Computed values

crystal  space group  case  theory  remark  result  observed
BeCd3S3Se  R3m  -  RPBE  -  electron band mass 0.15 m_e  -
ordered Mg$_{0.5}$Zn$_{0.5}$O  P3m1  -0.75% (11$\bar{2}$0) biaxial strain  PBE  -  (11$\bar{2}$0) out-of-plane strain 0.765 %  -
ordered Mg$_{0.25}$Hg$_{0.25}$Zn$_{0.5}$S  P3m1  -  MACE-MPA-0 (machine-learned potential)  -  shear modulus (VRH average) 21.41 GPa; VRH Young's modulus 57.24 GPa; elastic stiffness c11 87.61 GPa; elastic stiffness c12 44.88 GPa; elastic stiffness c13 37.84 GPa; elastic stiffness c33 109.7 GPa  -
PtCrO$_{2}$  R$\bar{3}$m  -  SevenNet-l3i5 (machine-learned potential)  not the ground state  average volume per atom 11.7 A^3/atom  -
Hf$_{3}$NbN$_{4}$  R$\bar{3}$m  -3% biaxial (0001) strain at constant perpendicular cell length  RPBE  doubtful  electronic DOS in a window of about ±0.2 eV centered on the Fermi energy 0.341 states/eV per atom  -
ordered Hf$_{0.5}$Zr$_{0.5}$O$_{2}$  I4$_{1}$/a  +4.5% (001) biaxial strain  PBE  -  E$_{strain}$ 68.30 meV atom⁻¹; ⟨σ$_{∥}$⟩ (tension positive) 18.75 GPa  -
CrVO$_{4}$  P$\bar{4}$2$_{1}$m  -1.2% (100) biaxial strain  PBE  -  magnetization M 0.50 μB/atom  -
ordered Hf$_{0.25}$Ti$_{0.75}$N  Pm$\bar{3}$m  -  PET-OMAD-S (machine-learned potential)  -  bulk modulus B 247 GPa  -
FeCuIr$_{4}$Se$_{8}$  F$\bar{4}$3m  under uniaxial strain of -0.5% in the [001] direction  PBE  not the ground state  magnetization M 0.29 μB/atom  -
Zn10SSe8Te  Cm  -  PBEsol  -  average volume per atom 22.6 A^3/atom  -
ordered Cd$_{0.75}$Zn$_{0.25}$S  P$\bar{4}$3m  using the Cd$_{3}$ZnSe$_{4}$ cell parameters  r2SCAN  -  calculated band gap 1.35 eV  -
KLuS$_{2}$  R$\bar{3}$m  +3% biaxial (10$\bar{1}$0) strain at constant perpendicular cell length  r2SCAN  without LO-TO splitting  maximum zone-center phonon frequency (no LO-TO splitting) 273 cm-1  unstrained KLuS2 (R-3m): highest zone-centre phonon = 287 cm⁻¹ (single crystal, 300 K, Raman)